{"compound": "Ir3Cu intermetallic", "space_group": "#123", "method": "HSE06 hybrid DFT", "volume [Å³ per atom]": 13.5}
{"compound": "calcium copper ruthenium silicide (CaCuRuSi2)", "space_group": "#119", "method": "r2SCAN meta-GGA", "lowest optical phonon at the zone centre (negative if imaginary) [cm⁻¹]": 158.6}
{"compound": "Sc2N", "space_group": "I41/amd", "method": "HSE06 hybrid DFT", "remark": "doubtful: it includes the strain energy of another functional's geometry", "energy of formation [eV per atom]": -1.35}
{"compound": "Ir5Ni", "space_group": "P4/mmm", "system": "-1% biaxial strain in the (110) plane", "method": "HSE06 hybrid DFT", "volume [Å³ per atom]": 13.2}
{"compound": "ordered Hf0.75Zr0.25C", "space_group": "#139", "method": "HSE06 hybrid DFT", "density of states within about 0.2 eV of the Fermi level [states/eV per atom]": 0.095}
{"compound": "CuSi2P3", "space_group": "Imm2", "system": "-3% biaxial strain in the (100) plane", "method": "r2SCAN meta-GGA", "lattice constant a [Å]": 3.757, "lattice constant b [Å]": 10.69, "lattice constant c [Å]": 5.111, "density [g/cm³]": 3.440, "mean distance to the nearest neighbour [Å]": 2.199, "shortest distance from Cu to its first shell of neighbours [Å]": 2.223}
{"compound": "scandium hafnium oxide (Sc2Hf2O7)", "space_group": "#12", "system": "in the unit cell of In2Hf2O7", "method": "evGW@r2SCAN", "calculated band gap [eV]": 6.75}
{"compound": "SO2", "space_group": "#1", "system": "at p = 2 GPa", "method": "N12-SX", "calculated band gap [eV]": 4.12}
{"compound": "silver lead cadmium chloride (Ag2PbCdCl6)", "space_group": "#146", "method": "GW (G0W0@r2SCAN)", "calculated band gap [eV]": 4.52}
{"compound": "ilmenite-type NiMnO3", "method": "r2SCAN+rVV10", "net moment [μB per atom]": 0.20, "measured": "saturation moment per atom 0.088 μB (298 K, room temperature, not ground state)"}
{"compound": "B4 ZnO", "system": "+1% strain applied along the [1-100] axis", "method": "r2SCAN+D3(BJ)", "volume [Å³ per atom]": 11.7, "measured": "unstrained ZnO (P63mc): volume 11.80 Å³/atom (diffraction)"}
{"compound": "ordered AlAs0.2Sb0.8", "space_group": "#44", "method": "DFT (PBEsol)", "calculated band gap [eV]": 0.90}
{"compound": "AlGaPSb", "space_group": "#156", "method": "r2SCAN meta-GGA", "lowest optical phonon at the zone centre (negative if imaginary) [cm⁻¹]": 71.90, "mean lattice thermal conductivity at 300 K [W/(m K)]": 32.36, "lattice thermal conductivity across the c axis at 300 K [W/(m K)]": 36.72, "lattice thermal conductivity along the c axis at 300 K [W/(m K)]": 23.62, "mean lattice thermal conductivity at 300 K with a single isotope of each element [W/(m K)]": 33.12}
{"compound": "GaInPAs", "space_group": "#31", "method": "PET-OMat-S (machine-learned potential)", "volume [Å³ per atom]": 25.1}
{"compound": "cesium gold cadmium selenide (CsAuCdSe2)", "space_group": "#67", "system": "+1.5% biaxial strain in (001), no Poisson relaxation", "method": "PET-OMAD-S (machine-learned potential)", "energy relative to the unstrained cell [meV/atom]": 1.578, "mean in-plane stress, positive in tension [GPa]": 0.540}
{"compound": "Cd3Zn5S5Se3", "space_group": "P3m1", "method": "DFT (PBEsol)", "remark": "without LO-TO splitting", "top optical phonon [cm⁻¹]": 332}
{"compound": "Cu3Sn intermetallic", "space_group": "#221", "method": "DFT-LDA", "density of states within about 0.4 eV of the Fermi level [states/eV per atom]": 0.271}
{"compound": "La3Au intermetallic", "space_group": "#123", "method": "HSE06 hybrid DFT", "density of states within about 0.2 eV of the Fermi level [states/eV per atom]": 1.236, "mean Fermi velocity [10⁵ m/s]": 2.916}
{"compound": "barium zinc copper phosphide (Ba2ZnCuP2)", "space_group": "#187", "method": "DFT (PBEsol)", "bulk modulus [GPa]": 62}
{"compound": "zirconium lead germanide (Zr4PbGe)", "space_group": "#74", "method": "r2SCAN meta-GGA", "remark": "without LO-TO splitting", "top optical phonon [cm⁻¹]": 253}
{"compound": "LaRhSiN", "space_group": "P4/nmm", "method": "HSE06 hybrid DFT", "energy of formation [eV per atom]": -1.42}
{"compound": "Ni2Co2GeSi", "space_group": "#99", "method": "PBEsol+DMFT", "largest lasting moment of a d shell in the paramagnet [μB]": 0.457, "largest instantaneous moment of a d shell [μB]": 1.430, "mass enhancement of the quasiparticles": 1.617}
{"compound": "MoSnS2Se2", "space_group": "#187", "method": "DFT-LDA", "volume [Å³ per atom]": 20.2}
{"compound": "Al3CuAs2Se2", "space_group": "#115", "method": "PET-OMat-S (machine-learned potential)", "volume [Å³ per atom]": 22.8}